Calculated properties

With hybrid DFT (HSE06), we obtain for the V_{H}^× defect (site 2 of 3) in CoC6N6H8O2 (No. 12) (46 atoms per supercell) (remark: doubtful) a computed largest Eg near the Fermi energy of 2.225 eV. With DFT (r2SCAN), we obtain for the V_{Rb}^× defect in Cd4RbP2As (No. 166) (32 atoms per supercell) a computed largest Eg near the Fermi energy of 0.327 eV and a computed occupied-unoccupied gap of 0.000 eV. Calculations on thortveitite-type scandium disilicate with hybrid DFT (HSE06) yield a computed largest Eg near the Fermi energy of 6.367 eV and a computed occupied-unoccupied gap of 6.367 eV. With hybrid DFT (HSE06), we obtain for S substituting for As (site 3 of 6) in In2GaAs3 (Pm) (1 in 12) a computed largest Eg near the Fermi energy of 0.253 eV and a computed occupied-unoccupied gap of 0.000 eV. Calculations on the V_{Tl}^× defect (site 1 of 2) in ZnTl2I4 (No. 4) (28 atoms per supercell) with DFT (LDA) yield a computed largest Eg near the Fermi energy of 2.783 eV and a computed occupied-unoccupied gap of 0.000 eV. With hybrid DFT (HSE06), we obtain for the Ti_{Si} defect in zinc metasilicate ilmenite (1 out of 8) a computed largest Eg near the Fermi energy of 5.207 eV and a computed occupied-unoccupied gap of 5.207 eV. With DD-RSH-CAM, we obtain for rubidium hexabromotitanate(IV) (No. 225) a computed largest Eg near the Fermi energy of 4.177 eV and a computed occupied-unoccupied gap of 4.177 eV. With rVV10, we obtain for the As_{i}^× defect in ordered AlP0.25As0.75 (No. 6) (32 atoms per supercell) (remark: doubtful: the moment doesn't fit the electron count, so bands are partly filled on this k-mesh) a computed largest Eg near the Fermi energy of 0.750 eV and a computed occupied-unoccupied gap of 0.000 eV. With optB88-vdW, we obtain for a neutral Cs vacancy in CsRbHgSn (Amm2) (32-atom cell) (remark: doubtful: the moment doesn't fit the electron count, so bands are partly filled on this k-mesh) a computed largest Eg near the Fermi energy of 0.306 eV and a computed occupied-unoccupied gap of 0.000 eV. With DD-RSH-CAM, we obtain for the Na_{Se} defect (site 2 of 2) in ε-indium monoselenide (1 out of 16) (remark: doubtful) a computed largest Eg near the Fermi energy of 0.548 eV, a net spin magnetization integrated over the cell of 0.500 Bohr magnetons and a largest atomic spin magnetic moment of 0.047 Bohr magnetons. In experiments on undoped InSe (P-6m2), the band gap is 1.31 eV (4 K, near-band-edge photoluminescence peak). With LAK, we obtain for CrLi2Cl4 (No. 15) (remark: not the ground state) a computed largest Eg near the Fermi energy of 1.258 eV and a computed occupied-unoccupied gap of 1.228 eV. Calculations on the Zr_{Bi} defect in BiYO3 (No. 15) (1 out of 8) with hybrid DFT (HSE06) yield a computed largest Eg near the Fermi energy of 2.811 eV and a computed occupied-unoccupied gap of 0.000 eV. When BiYO3 (defective fluorite-type cubic, Fm-3m) is measured, the smallest direct gap is 3.6 eV (film, spectroscopic ellipsometry and optical transmission). With DFT-PBEsol, we obtain for the V_{Ca}^× defect in InCa3N3 (No. 176) (28 atoms per supercell) (remark: doubtful: the cell isn't fully relaxed) a computed largest Eg near the Fermi energy of 0.473 eV and a computed occupied-unoccupied gap of 0.000 eV. With DFT (LDA), we obtain for Re3Cl8F (No. 8) (distant pair) a computed largest Eg near the Fermi energy of 0.923 eV and a computed occupied-unoccupied gap of 0.923 eV. With DD-RSH-CAM, we obtain for Ge substituting for Li (site 1 of 3) in Li7TaO6 (R3) (1 in 14) (remark: doubtful: the run may have ended in a false, metastable or unconverged electronic or spin state) a computed largest Eg near the Fermi energy of 3.168 eV and a computed occupied-unoccupied gap of 0.000 eV. Calculations on Mo substituting for W in CaWO4 (C2/c) (1 in 4) with evGW0@r²SCAN yield a computed largest Eg near the Fermi energy of 6.246 eV and a computed occupied-unoccupied gap of 6.246 eV. Calculations on Co substituting for Cr in NaCrSe2 (P-3m1) (1 in 9) with r²SCAN0 yield a computed largest Eg near the Fermi energy of 1.925 eV, a computed occupied-unoccupied gap of 1.925 eV, a net spin magnetization integrated over the cell of 24 Bohr magnetons and a largest atomic spin magnetic moment of 3.176 Bohr magnetons. With DFT (r2SCAN), we obtain for the Cl_{O} defect in Sr2OBr2 (No. 72) (1 out of 6) a computed largest Eg near the Fermi energy of 3.935 eV and a computed occupied-unoccupied gap of 0.000 eV. Calculations on the Cd_{Lu} defect in TaLu2YO7 (No. 63) (1 out of 8) with r²SCAN+D3(BJ)-ATM yield a computed largest Eg near the Fermi energy of 3.623 eV and a computed occupied-unoccupied gap of 0.079 eV. Calculations on Cr substituting for Al in CuAlTe2 (I-42d) (1 in 8) with hybrid DFT (HSE06) yield a computed largest Eg near the Fermi energy of 1.323 eV, a computed occupied-unoccupied gap of 0.000 eV, a net spin magnetization integrated over the cell of 3 Bohr magnetons and a largest atomic spin magnetic moment of 3.643 Bohr magnetons. As measured, undoped CuAlTe2 (I-42d) has a band gap of 2.18 eV (single crystal, 80 K, absorption edge from transmission and reflection). With GW (G0W0 from r²SCAN), we obtain for a neutral S-on-Te antisite (site 4 of 4) in WMoS2Te2 (Pm) (24-atom cell) a computed largest Eg near the Fermi energy of 0.964 eV and a computed occupied-unoccupied gap of 0.964 eV. Calculations on orthorhombic indium vanadate with r²SCANh yield a computed largest Eg near the Fermi energy of 4.592 eV and a computed occupied-unoccupied gap of 4.592 eV. With r²SCAN+D3(BJ)-ATM, we obtain for InSc2N3 (No. 47) a computed largest Eg near the Fermi energy of 1.091 eV and a computed occupied-unoccupied gap of 1.091 eV. With PBE0, we obtain for the Cl_{S} defect (site 3 of 3) in Sn3HfS3Se5 (No. 156) (1 out of 9) a computed largest Eg near the Fermi energy of 0.664 eV and a computed occupied-unoccupied gap of 0.000 eV.